Calculated properties

Within r²SCAN, Sr2Pt10H (space group Cmm2) is found to have a net magnetization of 0.00 μB/atom.
Measurements on Sc2Si2O7 (beta (type C), C2/m) find a Young's modulus of 229 GPa (ceramic, 300 K, nanoindentation). Sc2Si2O7 (space group P-1) was studied in r²SCAN, where its elastic shear modulus equals 83 GPa and its Young's modulus equals 215 GPa.
Y6Bi17PtO36 (space group P1) was studied in r²SCAN, where its cell volume per atom equals 17.3 Å3/atom.
ZrTa3Ge4 (space group Pm-3m) (spin polarisation off) was studied in r²SCAN, where its formation enthalpy equals -0.14 eV/atom.
Within r²SCAN+U, a neutral O vacancy in SrZnCo(PO4)2 (space group P-1) (O-rich) is found to have a ΔE_f of 4.67 eV.
Within r²SCAN, NiRhGa (space group P-3m1) is found to have a largest local moment of 0.70 μB, a spontaneous magnetization of 0.00 T, a magnitude of the spin polarization at the Fermi level of 0.00 % and a FM stabilisation energy against the most favourable competing order of -19 meV per magnetic atom.
Within r²SCAN, the (001) surface of Zr4RhCd (space group P4/mmm) is found to have a H adsorption energy (r2SCAN) of -0.888 eV.
Cd7Ga (space group P-6m2) was studied in r²SCAN, where its equilibrium crystal shape (ECS) elongation equals 1, its equilibrium crystal shape (ECS) flatness equals 1.6, its Wulff-shape surface energy Σγ_hkl A_hkl/ΣA_hkl equals 0.39 J/m^2, its formation energy of a 5 nm nanoparticle equals 0.122 eV/atom and its area fraction of {0001} facets in the Wulff shape equals 38.5 %.
Ba3WO6 (space group Fm-3m) was studied in HSE06 with spin-orbit coupling where it matters, at 300 K, where its HSE06 electron DOS mass equals 1.66 mₑ.
The (0001) surface of Li3LaAs2 (space group P-3m1) was studied in r²SCAN (remark: may be polar), where its surface energy γ equals 0.84 J/m^2.
AgTaWO6 (space group Ima2) was studied in r²SCAN+rVV10, where its formation enthalpy equals -2.24 eV/atom.
The (100) surface of NdSbO4 (space group P21/c) was studied in r²SCAN, where its surface energy γ equals 1.07 J/m^2.
TlTiWO5F (space group Ima2) was studied in r²SCAN, where its ρ equals 6.52 g cm⁻³, its energy above the convex hull of competing phases equals 22 meV per atom and its atomisation energy per atom equals 5.88 eV/atom.
TlAg2GaTe4 (space group I-4) was studied in HSE06+D3, where its computed energy band gap equals 0.75 eV.
Within r²SCAN, WCl2 (space group Cmce) is found to have a computed minimum direct band gap of 3.25 eV.
Experiment gives Cu3Mn4ThO12 (Im-3) a saturation moment per atom of 0.45 μB. Cu3Mn4ThO12 (space group Im-3) was studied in r²SCAN, where its largest local moment equals 2.95 μB, its spontaneous magnetization equals 0.65 T, its magnitude of the spin polarization at the Fermi level equals 100 % and its FM stabilisation energy against the most favourable competing order equals -88 meV per magnetic atom.
Na3MoCl6 (space group P-31c) was studied in r²SCAN+U+rVV10, where its elastic shear modulus equals 9 GPa and its Young's modulus equals 24 GPa.
The (321) surface of Na2HgSiTe4 (space group I-42m) was studied in r²SCAN+rVV10, where its surface energy γ equals 0.38 J/m^2.
GdThSb2 (space group R-3m) was studied in r²SCAN+rVV10, where its mean E_vac for a set of vacancies equals 2.25 eV.
The (211) face of MgBe15Sn16P32 (space group P-4) was studied in r²SCAN (remark: may be polar), where its surface energy γ equals 1.04 J/m^2.
Within band alignment in G0W0 (on r²SCAN's bands), the (01-12) face of ScAlCO (space group R-3m) (remark: about 1.2 eV less on a face of like energy) is found to have an E_vac − E_VBM at the G0W0 level of 4.03 eV and an EA (G0W0, most stable surface) of 2.50 eV.
SrAl2O4 (space group C2) was studied in r²SCAN+rVV10, where its equilibrium crystal shape (ECS) elongation equals 1.09, its equilibrium crystal shape (ECS) flatness equals 1.024 and its Wulff-shape surface energy Σγ_hkl A_hkl/ΣA_hkl equals 1.59 J/m^2.
The (20-21) face of Sc6Ga2O (space group P-3m1) was studied in r²SCAN (remark: on (20−21), next to Sc), where its r2SCAN activation energy for dissociation of adsorbed H2 equals 0.18 eV, its DFT-r2SCAN transition-state energy for bond cleavage in H2 equals -0.03 eV and its r2SCAN energy of H2 fragments coadsorbed on neighboring sites equals -1.44 eV.
Y2PdGe (space group P21/m) was studied in r²SCAN, where its formation enthalpy equals -0.98 eV/atom.